DFT results

- zinc sulfide [P6_3mc, hexagonal], +1.6% biaxial (0001) strain at constant perpendicular cell length: PET-MAD-S 1.6+D3(BJ) (machine-learned potential) energy relative to the unstrained cell 5.576 meV/atom, mean in-plane stress, positive in tension 2.800 GPa
- Cd4S2SeTe [P3m1, trigonal]: Stillinger-Weber (force field) elastic constant C44 29.03 GPa, Poisson's ratio (Hill average) 0.259, longitudinal speed of sound in a polycrystal 4.159 km/s, transverse speed of sound in a polycrystal 2.370 km/s, elastic Debye temperature 259.5 K
- β-indium monoselenide [P6_3/mmc, hexagonal]: SevenNet-0+D3(BJ) (machine-learned potential) elastic constant C44 3.11 GPa, Poisson's ratio (Hill average) 0.377
- KInSe2 [I-42d]: DFT-PBEsol hole mass (harmonic mean over directions) 0.525 m_e
- GeSb2Se2Te2, free-standing 2D crystal, uniaxial Δa/a0 = +0.75%, with a the shortest lattice vector: HSE06@PBE (remark: doubtful) electron affinity 5.35 eV
- BaAg2O2 (barium silver oxide) [I4_1/amd, tetragonal], (110) in-plane biaxial strain of +0.5%: DFT-PBEsol lattice constant a 5.813 Å, lattice constant c 10.82 Å, density 6.995 g/cm³, mean distance to the nearest neighbour 2.167 Å, shortest distance from Ag to its first shell of neighbours 2.058 Å, longest distance from Ag to its first shell of neighbours 2.058 Å
- h-boron nitride [P6_3/mmc, hexagonal]: r2SCAN+rVV10 electron effective mass 0.54 m_e
- Sc2In2Al3N7 (scandium indium aluminum nitride) [R3m, rhombohedral], (0001) in-plane biaxial strain of -1%: DFT (r2SCAN) lattice constant a 3.053 Å, lattice constant c 53.37 Å, density 5.763 g/cm³, mean distance to the nearest neighbour 2.144 Å, shortest distance from N to its first shell of neighbours 2.077 Å, longest distance from N to its first shell of neighbours 2.285 Å
- SnSi3 (tin silicide) [P-4m2, tetragonal], cell parameters taken from Si3Ge: DFT-PBEsol lowest optical phonon at the zone centre (negative if imaginary) 21.87 cm⁻¹
- MoSSeTe2W [Pmn2_1, orthorhombic], (010) in-plane biaxial strain of +1.2%: PBE+D3(BJ) electron effective mass 0.47 m_e
- perovskite RbMnF3 [Pm-3m]: PBE+U computed band gap 4.35 eV
- rock salt lutetium bismuthide, [111] axis strained uniaxially by +0.8%: DFT (r2SCAN) computed band gap 0.00 eV [experiment: unstrained LuBi (Fm-3m): band gap 0 eV (metallic, no gap)]
- LuYTa2O8 (lutetium yttrium tantalum oxide) [P2, monoclinic]: MACE-MPA-0 (machine-learned potential) lowest optical phonon at the zone centre (negative if imaginary) 58.01 cm⁻¹
- aluminum niobate [Cmmm, orthorhombic], +2% biaxial (001) strain at constant perpendicular cell length: DFT-PBE lowest optical phonon at the zone centre (negative if imaginary) -105.1 cm⁻¹, mean electronic relative permittivity 5.206, long-wavelength refractive index (mean over directions) 2.282
- ScAl3O6 (scandium aluminum oxide) [R3, rhombohedral]: DFT-PBEsol computed band gap 5.13 eV
- Ti2AgCu [P4mm], +1.5% biaxial strain in the (001) plane, other dimensions held: DFT-PBE mean distance to the nearest neighbour 2.730 Å, shortest distance from Ti to its first shell of neighbours 2.673 Å, longest distance from Ti to its first shell of neighbours 3.304 Å
- Pb3STe2 [I4/mmm, tetragonal]: DFT-PBE (remark: doubtful: it includes the strain energy of another functional's geometry) formation energy -0.39 eV/atom
- Hf2TiO6 [Immm]: MACE-MPA-0 (machine-learned potential) shear modulus (Hill average) 60.53 GPa, Young's modulus (Hill average) 167.8 GPa, Poisson's ratio (Hill average) 0.386, longitudinal speed of sound in a polycrystal 6.064 km/s, transverse speed of sound in a polycrystal 2.611 km/s, elastic Debye temperature 402.3 K
- Mn3Sn intermetallic [P6_3/mmc, hexagonal], spin-unpolarized: DFT-PBEsol density of states within about 0.2 eV of the Fermi level 2.444 states/eV per atom, energy relative to the ferromagnetic start 233.6 meV per Mn atom
- monoclinic GaInO3: DFT-PBEsol computed smallest direct gap 1.180 eV [experiment: band gap 3.3 eV (β-Ga2O3 type, approximate)]
- Mo3InSe3 (molybdenum indium selenide) [P6_3/m, hexagonal], -3% biaxial (0001) strain at constant perpendicular cell length: DFT-PBEsol mean distance to the nearest neighbour 2.668 Å, shortest distance from Mo to its first shell of neighbours 2.580 Å, longest distance from Mo to its first shell of neighbours 2.711 Å
- strontium titanate [P4mm, tetragonal]: r2SCANh computed smallest direct gap 3.500 eV [experiment: SrTiO3 (cubic perovskite, Pm-3m): smallest direct gap 3.77 eV (single crystal, 300 K, spectroscopic ellipsometry)]
- HfTiSe4 (hafnium titanium selenide) [C2/m, monoclinic]: PBE+D3(BJ) volume 22.4 Å³/atom
- O8PbSi2Sn [Imm2, orthorhombic], under 5 GPa pressure: DFT-PBEsol hole mass (harmonic mean over directions) 1.412 m_e
- TaNb5N6 [Imm2], -3% uniaxial strain along [001], other dimensions held: DFT-PBEsol density of states within about 0.4 eV of the Fermi level 0.131 states/eV per atom, energy relative to the unstrained cell 19.52 meV/atom, uniaxial stress, positive in tension -19.87 GPa
- GeO8Sn3 [Immm, orthorhombic], (100) in-plane biaxial strain of +1.5%: vdW-DF-C09 computed smallest direct gap 0.602 eV
- Ag2FIn2P [P4mm, tetragonal], under 10 GPa pressure: DFT (r2SCAN) density of states within about 0.2 eV of the Fermi level 0.254 states/eV per atom
- FeCoPd intermetallic [P3m1, trigonal], uniaxial strain ∥ [0001]: +2%, transverse dimensions constant: MACE-MPA-0 (machine-learned potential) energy relative to the unstrained cell 4.650 meV/atom, uniaxial stress, positive in tension 5.489 GPa
- BeTe [Fm-3m]: RPBE (remark: doubtful: it includes the strain energy of another functional's geometry) energy relative to the zinc blende structure 489.3 meV/atom
- KNaCl2 [P-3m1], -0.75% biaxial strain in the (0001) plane: DFT-PBE volume 27.2 Å³/atom
- Ru2IrCo [P3m1], +1% biaxial strain in the (0001) plane: DFT (r2SCAN) density of states within about 0.4 eV of the Fermi level 0.926 states/eV per atom, spin polarisation near the Fermi level -14.33 %, largest spin moment on one atom 2.113 μB
- La2NiSnO6 [P21/c], +1.5% biaxial strain in the (001) plane: r2SCANh largest spin moment on one atom 1.708 μB